[WC] SnSi3 (11-20) (R3m, rhombohedral), H-terminated 6.0 Å slab: calculated direct band gap = 1.401 eV
[PBEsol] Mg3STe2 (11-20) (P-3m1, trigonal), thickness t = 4.0 Å: calculated direct band gap = 1.681 eV
[HSE06@PBE] CsCl-type caesium iodide (110) (Pm-3m, cubic), thickness t = 13.2 Å: calculated direct band gap = 4.231 eV [expt.: bulk CsI (Pm-3m): band gap = 6.2 eV]
[PBEsol] stishovite (silicon dioxide), (100) surface plane, thickness t = 6.3 Å: calculated direct band gap = 4.646 eV [expt.: bulk SiO2 (P42/mnm): optical gap = 8.75 eV (single crystal, 290 K, optical absorption threshold)]